{"compound": "S", "space_group": "P3221", "system": "+1.5% biaxial strain in the (0001) plane", "method": "r2SCAN+D4", "calculated band gap Eg [eV]": 2.33, "experimental value": "unstrained S (Fddd): band gap 2.5 eV"}
{"compound": "tetragonal AlBSb2", "space_group": "P-4m2", "method": "r2SCAN0", "calculated band gap Eg [eV]": 1.34}
{"compound": "SrAl2TiO6", "space_group": "P4/mmm", "method": "DFT-PBEsol", "calculated band gap Eg [eV]": 0.39}
{"compound": "HfTiZr2O8", "space_group": "I-42m", "system": "+2.25% biaxial strain in the (001) plane", "method": "GW (G₀W₀@PBE)", "calculated band gap Eg [eV]": 5.18}
{"compound": "rhombohedral Ge9Si", "space_group": "R3m", "system": "(0001) biaxial strain, ε = -0.5%", "method": "GFN1-xTB (tight binding)", "remark": "doubtful: the gap is so narrow that the bands may be crossed or inverted", "calculated band gap Eg [eV]": 0.06}
{"compound": "tetragonal SrO2", "space_group": "I4/mmm", "method": "GW (G₀W₀@PBE)", "calculated band gap Eg [eV]": 5.12}
{"compound": "tetragonal HfO2", "space_group": "P42/nmc", "method": "PW91", "calculated band gap Eg [eV]": 4.67, "experimental value": "HfO2 (phase not stated): band gap 6.07 eV"}
{"compound": "orthorhombic InSnO3Br", "space_group": "Pmmm", "system": "(001) biaxial strain, ε = +1.6%", "method": "DFT-PBEsol", "calculated band gap Eg [eV]": 0.00}
{"compound": "orthorhombic HAlO2", "space_group": "Pnnm", "method": "PBEsol+D3(BJ)", "calculated band gap Eg [eV]": 6.16}
{"compound": "trigonal Ga2AlN3", "space_group": "P3m1", "system": "(0001) biaxial strain, ε = -1.5%", "method": "HSE06@PBE", "calculated band gap Eg [eV]": 3.76, "experimental value": "Ga2AlN3 (alloy, P63mc): band gap 4.09 eV (film, photoluminescence peak)"}
{"compound": "rock-salt LaP", "space_group": "Fm-3m", "method": "DFT-r2SCAN", "remark": "doubtful: so small a gap may close between the k-points", "calculated band gap Eg [eV]": 0.08}
{"compound": "orthorhombic AuCuAl4", "space_group": "Cccm", "method": "DFT-PBEsol", "calculated band gap Eg [eV]": 0.00}
{"compound": "orthorhombic Pb2FeNbO6", "space_group": "Pmm2", "system": "moments aligned ferromagnetically", "method": "HSEsol", "calculated band gap Eg [eV]": 1.25, "experimental value": "PbFe0.5Nb0.5O3 (perovskite, Cm): band gap 2.67 eV (ceramic)"}
{"compound": "rhombohedral InGaPSb", "space_group": "R3m", "method": "B3LYP", "calculated band gap Eg [eV]": 0.00}
{"compound": "rock-salt RbCl", "space_group": "Fm-3m", "method": "DFT-PBE", "calculated band gap Eg [eV]": 4.75, "experimental value": "band gap 8.3 eV"}
{"compound": "CoNi3Ge2Si2", "space_group": "Pm", "system": "+4.5% biaxial strain in the (001) plane, other dimensions held", "method": "DFT-PBE", "calculated band gap Eg [eV]": 0.00}